Simulation summary

In the lab, Rb2S (Fm-3m) shows a volume of 37.31 Å³/atom (diffraction). With PBE+D2, we obtain for antifluorite Rb2S [Fm-3m] a volume per atom of 37.9 A^3/atom.

When unstrained PdMg (Pm-3m) is measured, the volume is 15.19 Å³/atom (diffraction). With MS2, we obtain for B2 PdMg ((001)-plane biaxial strain: -1%) a volume per atom of 15.8 A^3/atom.

Experiment gives AlCu2Ti (Fm-3m) at ambient pressure a volume of 13.66 Å³/atom (diffraction). With DFT-PBEsol, we obtain for AlCu2Ti [Fm-3m] (pressurized to 16 GPa) a volume per atom of 12.1 A^3/atom.

Experiment gives NbH2 (Fm-3m) a volume of 7.92 Å³/atom (diffraction). With PET-OMAD-S (machine-learned potential), we obtain for fcc NbH2 a volume per atom of 7.7 A^3/atom.

Measurements on SrS (Fm-3m) find a volume of 27.26 Å³/atom (diffraction). Calculations on rock salt SrS with DFT-PBEsol yield a volume per atom of 26.6 A^3/atom.

In the lab, unstrained Be (P63/mmc) shows a volume of 8.11 Å³/atom (diffraction). With DFT (r2SCAN), we obtain for Be [P63/mmc] (+2.4% strain applied along the [0001] axis) a volume per atom of 8.1 A^3/atom.

Experiment gives MgTe (P63mc) a volume of 33.00 Å³/atom (diffraction). Calculations on wurtzite MgTe [P63mc] with PET-OMAD-S (machine-learned potential) yield a volume per atom of 33.3 A^3/atom.

As measured, TiN (Fm-3m) at ambient pressure has a volume of 9.49 Å³/atom (diffraction). Calculations on osbornite (TiN) (pressurized to 3 GPa) with MEAM (force field) yield a volume per atom of 9.4 A^3/atom.

Experiment gives LiH (Fm-3m) at ambient pressure a volume of 8.16 Å³/atom (diffraction). Calculations on NaCl-type LiH (pressurized to 5 GPa) with DFT (LDA) yield a volume per atom of 6.7 A^3/atom.

Experiment gives Cu2O (Pn-3m) at ambient pressure a volume of 12.97 Å³/atom (diffraction). With PET-OMat-S+D3(BJ) (machine-learned potential), we obtain for Cu2O [Pn-3m] (at 12 GPa) a volume per atom of 11.7 A^3/atom.

As measured, Zr (P63/mmc) at ambient pressure has a volume of 23.28 Å³/atom (diffraction). With DFT-PBEsol, we obtain for alpha-Zr [P63/mmc] (at 3 GPa) a volume per atom of 21.8 A^3/atom.

Experimentally, Na2Te (Fm-3m) at ambient pressure has a volume of 32.42 Å³/atom (diffraction). With PW91, we obtain for antifluorite Na2Te (pressurized to 3 GPa) a volume per atom of 29.1 A^3/atom.

Measurements on MgH2 (P42/mnm) find a volume of 10.27 Å³/atom (diffraction). With PET-OMAD-S (machine-learned potential), we obtain for rutile-type MgH2 a volume per atom of 10.0 A^3/atom.

With DFT-PBEsol, we obtain for W2CSi [Pmm2] a volume per atom of 12.9 A^3/atom.

Calculations on ReC2 [P63/mmc] with DFT (r2SCAN) yield a volume per atom of 9.7 A^3/atom.

Measurements on unstrained AlAs (F-43m) find a volume of 22.67 Å³/atom (diffraction). Calculations on cubic AlAs (+0.8% strain applied along the [001] axis) with PBE+D3 yield a volume per atom of 23.2 A^3/atom.